Ca2 Ga3 Pd4 Sn1 (P-4m2), neutral Sn antisite on the Pd site (Sn_Pd) (site 2 of 3), relative to the pure elements, supercell of 30 atoms | DFT (r2SCAN) | defect formation enthalpy ΔH_f 1.29 eV
CdHg4As2I4 (P21), neutral Hg vacancy (site 4 of 4), 44-atom cell, from the pure elements | optB88-vdW (remark: doubtful: it includes the strain energy of another functional's geometry) | defect formation enthalpy ΔH_f 1.66 eV
Al6 As3 Ga2 N4 Sb1 (Cm) | DFT (PBEsol) | ΔH_f -0.43 eV atom⁻¹
Rh1 Sn1 (10-10) surface (P63/mmc), 10.1 Å thick layer | PET-OMAD-S (machine-learned potential) | surface energy γ 1.21 J m-2
rhodium trifluoride (Fd-3m), F-site Br (Br_F), site fraction 1/24 | SevenNet-0 (machine-learned potential) | substitution energy 1.29 eV
Cr4 Mo3 (110) surface (I4/mmm), 6.3 Å thick layer | hybrid DFT (HSE06) | work function Φ 4.74 eV
As2 In5 N2 P1 (11-20) surface (R3m), 3.9 Å thick layer | DFT (PBEsol) | E_vac − E_CBM 3.91 eV
AgVF6 (C2/m), neutral H interstitial, 32-atom cell | mBEEF | M_tot per cell 1 μB | largest on-site spin moment 0.787 μB
Au1 Ru1 Ti2 (P4/mmm), Ti-site Zr (Zr_Ti), site fraction 1/16 | DFT (PBEsol) | substitution energy 0.09 eV
Ru1 Sc2 Sn1 (P4/mmm) | DFT (PBEsol) | mean magnitude of the group velocity on the Fermi surface 4.792 10⁵ m/s | C11 195.0 GPa | C12 44.89 GPa | C13 95.05 GPa | C33 69.02 GPa | C44 48.32 GPa
Ca1 Ga2 Pd1 Pt1 (P4/nmm), neutral Ga monovacancy (V_Ga) (5-fold site), cell size N_atoms = 30 | DFT (r2SCAN) | average outward relaxation of the first-neighbor shell around the defect -0.004 Å | maximum host-atom displacement 0.276 Å
W (Im-3m), Li substituting for W, 1 in 32 | DFT (r2SCAN) | substitution energy 1.63 eV
Cu2 Ge1 O4 (C2/c), Cu-site Fe (Fe_Cu), site fraction 1/8 | DFT (r2SCAN) | substitution energy -1.18 eV
Mg2CdZn2Se5 (Imm2), Sb substituting for Se (next to 3 Mg and 1 Zn), 5% Sb | RS-DDH | calculated E_gap (HOMO-LUMO) 1.394 eV | M_tot per cell 1 μB | largest on-site spin moment 0.285 μB
Si1 Zn1 Zr2 (Amm2), neutral Zr monovacancy (V_Zr) (next to 3 Si and 4 Zn), relative to the pure elements, supercell of 28 atoms | hybrid DFT (HSE06) (remark: doubtful: it includes the strain energy of another functional's geometry) | defect formation enthalpy ΔH_f 3.78 eV
IrSnTe4 (C2/m), (010) surface, 4.1 Å film | optB88-vdW | calculated band gap 0.00 eV
AgMnSe2 (P-3m1), (11-20) surface, 5.6 Å film | DFT (PBEsol) | calculated band gap 0.00 eV
Bi2 Cs2 Hg1 Rb2 (11-20) surface (R-3m), 15.9 Å thick layer | r2SCAN+D3(BJ)-ATM | ionisation energy 2.76 eV
barium magnesium fluoride (Cmcm) | r2SCAN+SOC | volume per atom 14.2 A^3/atom; vs measured: BaMgF4 (Cmc21): volume = 14.50 Å³/atom (200 K, diffraction)
In4Ga2B2As7N (P1), close pair | DFT (PBEsol) | calculated E_gap (HOMO-LUMO) 0.000 eV
m-zirconia, Zr-site Ru (Ru_Zr), doped with 6.25% ruthenium | HISS | calculated widest DOS gap near the Fermi level E_F 3.493 eV | calculated E_gap (HOMO-LUMO) 3.493 eV | M_tot per cell 2 μB | largest on-site spin moment 1.346 μB; vs measured: undoped ZrO2 (P21/c): band gap = 5.5 eV
C2 Ta1 W1, thin (11-20)-oriented layer, ca. 7 Å thick, outermost tantalum exchanged for niobium | DFT (PBEsol) | work function Φ 4.19 eV
ordered ScP0.5As0.5 (P4/mmm), neutral H interstitial defect (H_i), cell size N_atoms = 32 | DFT (r2SCAN) | average DOS within approximately ±0.4 eV of the Fermi level 0.138 states/eV per atom
Au4Ag3In2 (C2/m), (001) surface, 8.4 Å film | DFT (r2SCAN) | average DOS within approximately ±0.2 eV of the Fermi level 0.354 states/eV per atom